Calculated properties

| formula | space group | theory | remark | result | measured |
|---|---|---|---|---|---|
| triclinic Mg₁₁Zn(NO₃)₂(OH)₁₄F₈ | P1 | DFT-HSE06 | - | calculated direct gap Eg^dir 4.39 eV | - |
| monoclinic In₃Se₄ | C2/m | DFT-HSE06 | - | calculated direct gap Eg^dir 1.23 eV; calculated electronic band gap Eg with SOC included 1.09 eV | In3Se4 (phase not stated): optical gap = 0.55 eV (approximate, self-doped n-type) |
| orthorhombic oxygen difluoride | Aea2 | r2SCAN0 | - | calculated direct gap Eg^dir 7.58 eV; ρ_calc 1.89 g/cm3; energy above the lowest-energy combination of other phases 105 meV per atom | - |
| monoclinic thulium(III) oxide | - | DFT-HSE06 | 4f levels left out | calculated direct gap Eg^dir 5.94 eV; calculated electronic band gap Eg with SOC included 5.74 eV | Tm2O3 (Ia-3): band gap = 5.4 eV (optical edge), band gap = 5.4 eV |
| ZnN4H8Cl2 | C2/m | DFT-HSE06 | - | calculated direct gap Eg^dir 6.57 eV | - |
| cubic HgGa₂O₄ | Fd3̄m | DFT-HSE06 | - | calculated direct gap Eg^dir 2.20 eV | - |
| rhombohedral LiMgTiNbO₆ | R3 | r2SCANh | - | calculated direct gap Eg^dir 5.17 eV; ρ_calc 4.21 g/cm3 | - |
| rhombohedral WBO₃ | R3̄c | DFT-HSE06 | - | calculated direct gap Eg^dir 2.77 eV; calculated electronic band gap Eg with SOC included 2.45 eV; ρ_calc 8.05 g/cm3; energy above the lowest-energy combination of other phases 294 meV per atom | - |
| triclinic NaAsP₂S₆ | P1 | DFT-r2SCAN | - | calculated direct gap Eg^dir 2.42 eV | - |
| K3Na2AlGe2S8 | P1 | DFT-HSE06 | - | calculated direct gap Eg^dir 3.88 eV | - |
| trigonal thallium selenite | P3̄ | DFT-HSE06 | - | calculated direct gap Eg^dir 3.37 eV | - |
| Cd2ZnI6 | P21/c | DFT-r2SCAN | - | calculated direct gap Eg^dir 2.67 eV | - |
| orthorhombic AlSiCN | Pmn2₁ | DFT-HSE06 | - | calculated direct gap Eg^dir 4.78 eV | - |
| Hf2Ta2O9 | P2/m | DFT-HSE06 | - | calculated direct gap Eg^dir 4.98 eV; calculated electronic band gap Eg with SOC included 4.18 eV | - |
| orthorhombic Ge₂Sb₂S₇ | Fdd2 | DFT-HSE06 | - | calculated direct gap Eg^dir 3.24 eV | - |
| SrCaMn2Bi2H2 | Pmma | DFT-HSE06 | - | calculated direct gap Eg^dir 0.96 eV; ρ_calc 6.19 g/cm3; energy above the lowest-energy combination of other phases -11 meV per atom | - |
| ScNb3O6 | R-3 | DFT-HSE06 | - | calculated direct gap Eg^dir 1.09 eV; calculated electronic band gap Eg with SOC included 1.08 eV; ρ_calc 5.14 g/cm3; energy above the lowest-energy combination of other phases 69 meV per atom | - |
| Sr2AuO3 | C2/m | DFT-HSE06 | - | calculated direct gap Eg^dir 2.38 eV; calculated electronic band gap Eg with SOC included 2.20 eV | - |
| orthorhombic NbSiO₃N | Ima2 | DFT-HSE06 | - | calculated direct gap Eg^dir 3.53 eV; calculated electronic band gap Eg with SOC included 3.49 eV; ρ_calc 4.94 g/cm3; energy above the lowest-energy combination of other phases 152 meV per atom | - |
| tetragonal tantalum borate | I4₁/a | DFT-HSE06 | - | calculated direct gap Eg^dir 4.91 eV | - |
| AlRuSbS2 | Pca21 | DFT-HSE06 | - | calculated direct gap Eg^dir 1.89 eV | - |
| orthorhombic magnesium tin nitride | - | DFT-HSE06 | - | calculated direct gap Eg^dir 2.32 eV; ρ_calc 5.13 g/cm3; energy above the lowest-energy combination of other phases -35 meV per atom | MgSnN2 (alloy, Fm-3m): band gap = 2.3 eV |
| tetragonal Cs₂GeSi | I4̄c2 | DFT-HSE06 | - | calculated direct gap Eg^dir 1.63 eV; calculated electronic band gap Eg with SOC included 1.61 eV | - |
| marcasite-type osmium diantimonide | - | r2SCAN+rVV10 | - | calculated direct gap Eg^dir 0.96 eV | - |